PBEsol run on orthorhombic InAlAsSb in Pmm2 finished: arithmetic mean of the Voigt and Reuss shear moduli = 27.34 GPa, modulus of elasticity (Hill average) = 70.31 GPa
SevenNet-l3i5+D3(BJ) (machine-learned potential) run on rutile (TiO2), neutral Ti vacancy (VTi), 24-atom supercell, O-rich conditions (remark: doubtful) finished: E_form = 5.55 eV
PBE run on rock-salt SrTe, (110) surface plane, 14.0-Å-thick slab finished: ionization energy = 3.64 eV
PBE run on Ru in Fm-3m, (111) surface, 17.6 Å film finished: E_surf = 2.32 J m⁻²
MACE-MPA-0 (machine-learned potential) run on triclinic ordered Si0.5Ge0.5 in P1, neutral O interstitial (O_i), 32-atom supercell, Si-rich conditions finished: E_form = -2.77 eV
PBE run on WReO6 in Fm-3m, Nb substituting for W, 1 in 4 (remark: doubtful) finished: DOS near E_F (about ±0.4 eV) = 0.141 states/eV per atom
PBE+D3 run on rhombohedral ordered HgSe0.5Te0.5 in R3m, neutral Te vacancy (VTe), 28-atom supercell, referenced to the pure elements finished: E_form = 1.49 eV
r²SCAN run on trigonal Pb2SnS2Te in P3m1, neutral S interstitial (S_i), 24-atom supercell, referenced to the pure elements (remark: doubtful: it includes the strain energy of another functional's geometry) finished: E_form = 1.16 eV
r²SCAN run on InGaTe2 in R-3m, neutral Ga interstitial, 28-atom cell finished: DOS near E_F (about ±0.4 eV) = 0.388 states/eV per atom
PBEsol run on Al5InN6 in C2/m finished: formation enthalpy = -1.02 eV per atom
HSE06@PBE run on orthorhombic ordered W0.5Mo0.5Se2 in Pmma finished: calculated VBM–CBM gap = 1.18 eV; vs lab value: W0.5Mo0.5Se2 (monolayer, P63/mmc): optical gap 1.65 eV (monolayer, 12 K, photoluminescence)
PET-OMat-S (machine-learned potential) run on AlN, (10-10) surface plane, 8.1-Å-thick slab finished: E_surf = 2.14 J m⁻²
revPBE+D3 run on monoclinic Bi3SbTe6 in Pm, two-dimensional structure, 2L finished: ionization energy = 4.59 eV
GLLB-SC run on monoclinic Sc2TiSiO7 in Cm finished: calculated VBM–CBM gap = 6.76 eV
PBE run on trigonal GaAl2N3 in P3m1, Sc on the Al site (ScAl) (site 3 of 4), substituted fraction x = 1/16 (remark: doubtful: it includes the strain energy of another functional's geometry) finished: ΔE_sub = 0.03 eV
PBE0 run on trigonal Hg6SSe2Te3 in P3m1, neutral Se vacancy (VSe) (site 2 of 2), periodic cell with 36 atoms finished: calculated energy gap between occupied and unoccupied states = 0.000 eV